Calculated properties

compound & space group & system & method & result & measured \\
\hline
marcasite-type CrSb2 & - & - & optB86b-vdW & longitudinal speed of sound 4.39 km/s; transverse speed of sound 2.59 km/s; Debye temperature 299 K & Debye temperature = 290 K (marcasite/loellingite type, 90 K, calorimetric, maximum of the temperature-dependent Debye temperature) \\
NbPt3 & P21/m, monoclinic & - & r2SCAN & cohesive energy 6.57 eV per atom & - \\
OsO4 & C2/c & - & PET-OMat (a learned potential that was trained on PBE), at its own relaxed structure and not DFT's & volume 19 Å³/atom & OsO4 (C2): volume = 16.43 Å³/atom (diffraction) \\
EuZn2P2 & P-3m1 & - & r2SCAN+D4 & spin moment of Eu 6.78 μB & - \\
calcite-type GaBO3 & - & on the r2SCAN structure & QSGW & computed band gap 8.7 eV & - \\
antifluorite Na2Se & Fm-3m, cubic & on the r2SCAN+rVV10 structure & G0W0@PBE & computed band gap 3.8 eV & - \\
Ag3PO4 & P-43n & - & HSE06 & lattice constant a 6.067 Å & a = 6.026 Å (diffraction) \\
C14 TiCr2 & P63/mmc, hexagonal & - & optB88-vdW & lattice constant a 4.866 Å; lattice constant c 7.793 Å & a = 4.932 Å (hexagonal) \\